Calculated properties

Compound	Symmetry	Case	experiment	Functional	Volume [Å³/atom]
ZnSe	-	-	volume = 22.76 Å³/atom (diffraction)	DFT-HSE06	23.2
monoclinic MnPtSe₂S₂	No. 8	(1,1) superlattice	-	r2SCAN+rVV10	19.9
orthorhombic ordered GaAs₀.₅P₀.₅	No. 26	(1,1) superlattice	-	GFN1-xTB (tight binding)	23.2
tetragonal TaMnNi₂	No. 139	-	-	MS-B86bl	12.5
La2Au2AlInGa4	Pmm2	2 + 2 superlattice	-	DFT-r2SCAN	21.3
trigonal WMoAsPBr₂	No. 156	(2,2) superlattice	-	r2SCAN+D3(BJ)	19.8
inverse perovskite Sr₃SnO	-	-	-	SevenNet-0 (machine-learned potential)	27.7
hexagonal TiN	No. 189	-	TiN (Fm-3m): volume = 9.49 Å³/atom (diffraction)	DFT-PBEsol	10.3
orthorhombic Al	No. 63	-	Al (Fm-3m): volume = 16.41 Å³/atom (diffraction)	DFT-PBEsol	17.3
VMoSe2Te2	P3m1	-	-	rev-vdW-DF2	22.6
ZrO2	P42/nmc	-	volume = 11.16 Å³/atom (diffraction)	PET-OMat-S+D3(BJ) (machine-learned potential)	11.3
tetragonal ordered Zr₂Si₀.₅Ge₀.₅	No. 125	(1,1) superlattice	-	DFT-HSE06	19.6
hexagonal TaRuSi	No. 187	-	-	DFT-r2SCAN	14.7
rhombohedral Sc₃InSe₆	No. 146	-	-	PET-OMat-S (machine-learned potential)	25.1
ScTlCu2O4	P-3m1	1 + 1 superlattice	-	DFT-PBEsol	13.8
monoclinic ordered Zr₀.₅Ti₀.₅SeS	No. 10	(2,2) superlattice	-	r2SCAN+D3(BJ)	22.3
cubic ScAg₄Sn	No. 216	-	-	DFT-PBEsol	19.0
tetragonal TaCoMo	No. 115	(2,2) superlattice	-	EAM (force field)	15.4
orthorhombic TiBrClI₂	No. 65	(1,1) superlattice	-	HSE06+D3	32.9
tetragonal TaRu	No. 129	-	TaRu (P4/mmm): volume = 15.79 Å³/atom (diffraction)	PET-MAD-S 1.6 (machine-learned potential)	15.9
Re2S2TeSe	Imm2	1 + 1 superlattice	-	DFT-PBEsol	19.8
rhombohedral Nb₂Mo₂C₃	No. 166	(2,2) superlattice	-	PET-OMAD-S (machine-learned potential)	11.7
rhombohedral ordered Zn₀.₅Cd₀.₅TiO₃	No. 146	(1,1) superlattice	-	DFT-PBEsol	10.8
AlInSe2	Pmmm	3 + 3 superlattice	-	MACE-MPA-0 (machine-learned potential)	24.2